Simulation summary

When Ta4Si3 (Pbcm) is calculated with r²SCAN, the E_form is -0.58 eV/atom.
Measurements on Ti2Ag (I4/mmm) find a formation enthalpy of -6.901 kJ/mol (powder, direct synthesis calorimetry). We ran r²SCAN on Ti2Ag (P-3m1) and found that its E_form is 0.08 eV/atom.
When PdRh2Nb (R-3m) is calculated with r²SCAN, the E_form is -0.53 eV/atom.
We ran r2SCAN+rVV10 on Al4As2Se3 (P21) and found that its E_form is -0.81 eV/atom.
When ZrZnO3 (C2/m) is calculated with r²SCAN, the E_form is -2.82 eV/atom.
When Cr3NaK2H12 (Pmna) is calculated with r²SCAN, the E_form is -0.16 eV/atom.
We ran r2SCAN+rVV10 on SnBiGeO5 (P1) and found that its E_form is -1.68 eV/atom.
We ran r²SCAN on BeMn3 (Pm-3n) and found that its E_form is 0.07 eV/atom.
We ran r²SCAN on BaVSe4 (R-3c) and found that its E_form is -1.24 eV/atom.
When ZrRu2O6 (P63/mcm) is calculated with r²SCAN, the E_form is -1.88 eV/atom.
We ran r²SCAN on Mn2V4C5 (C2/m) and found that its E_form is -0.39 eV/atom.
When Al3NbO6 (R-3m) is calculated with r²SCAN, the E_form is -3.05 eV/atom.
When Ru2CrTa (Fm-3m) is calculated with r²SCAN, the E_form is -0.21 eV/atom.
When Fe2MnB4 (Immm) is calculated with r²SCAN, the E_form is -0.27 eV/atom.
When TaO2F (P3121) is calculated with r²SCAN, the E_form is -3.28 eV/atom.
When Mo2O3 (Immm) is calculated with r2SCAN+U, the E_form is -1.84 eV/atom.
When RuMnMg2N4 (P21/m) is calculated with r²SCAN, the E_form is -0.58 eV/atom.
When MgSiO2(TeO3) (P-1) is calculated with r2SCAN+rVV10, the E_form is -2.27 eV/atom.
In the lab, Fe3O4 (spinel, Fd-3m) shows a formation enthalpy of -267 kcal/mol (298 K). When Fe3O4 (Imma) is calculated with r2SCAN+U, the E_form is -1.63 eV/atom.
We ran r²SCAN on Co2MnB (Cm) and found that its E_form is 0.02 eV/atom.
We ran r²SCAN on Nb2ZrO5 (P21/c) and found that its E_form is -2.99 eV/atom.
When Pd2NiO5 (P-1) is calculated with r2SCAN+U, the E_form is -0.71 eV/atom.
When PdGeAs2 (Pna21) is calculated with r2SCAN+rVV10, the E_form is -0.25 eV/atom.
Experimentally, Lu2O3 (Ia-3) has a formation enthalpy of -3.892 eV/atom (298 K). When Lu2O3 (R-3c) (nonmagnetic calculation) is calculated with HSE, the E_form is -3.63 eV/atom.
When SrSn2O5 (Cmcm) is calculated with r²SCAN, the E_form is -2.15 eV/atom.
We ran r²SCAN on Au3LaC3 (P-3m1) and found that its E_form is -0.39 eV/atom.
When Zr2P3NO13 (Cc) is calculated with r²SCAN, the E_form is -2.56 eV/atom.
We ran r2SCAN+rVV10 on As9F (P-3) and found that its E_form is -0.26 eV/atom.
When HfSbPS6 (P21/c) is calculated with r2SCAN+rVV10, the E_form is -0.79 eV/atom.
When GdScO3 (Pnma) is calculated with r²SCAN, the E_form is -3.81 eV/atom.
In experiments on In2Se3 (SOL-A), the formation enthalpy is -78 kcal/mol (298 K). We ran r2SCAN+rVV10 on In2Se3 (Imm2) (nonmagnetic calculation) and found that its E_form is -0.66 eV/atom.
When Ca4As2Te (I-42d) is calculated with r²SCAN, the E_form is -1.54 eV/atom.